Simulation summary

compound  space group  experiment  functional  volume [Å³/atom]
Ir2Si2TaZr  Pmn2_1, no. 31  -  DFT (PBEsol)  15.1
CGeSi2  P-4m2, no. 115  -  GFN1-xTB (tight binding)  16.3
Ba3In2Sb4  C2/m, no. 12  -  SevenNet-0 (machine-learned potential)  37.1
NbPdS6Ta  Cm, no. 8  -  PBE+D3(BJ)  18.5
Mo  Im-3m  volume = 15.58 Å³/atom (diffraction)  PET-OMat-S (machine-learned potential)  15.8
SnSb (tin antimonide)  I-4m2, no. 119  SnSb (Fm-3m): volume = 28.79 Å³/atom (diffraction)  MACE-MPA-0 (machine-learned potential)  28.5
B2 CdSr  -  volume = 32.07 Å³/atom (diffraction)  DFT-LDA  29.2
Ge2SiSn  Fmm2, no. 42  -  DFT (PBE)  20.8
AsIn3PSb  Imm2, no. 44  -  DFT (PBEsol)  29.3
Br2ClCs2I3Sn  Fmm2, no. 42  -  DFT (PBE)  43.9
In3GaN4  Cm  -  SevenNet-l3i5 (machine-learned potential)  14.9
LiZnP (lithium zinc phosphide)  F-43m, no. 216  volume = 16.08 Å³/atom (diffraction)  DFT (PBE)  16.1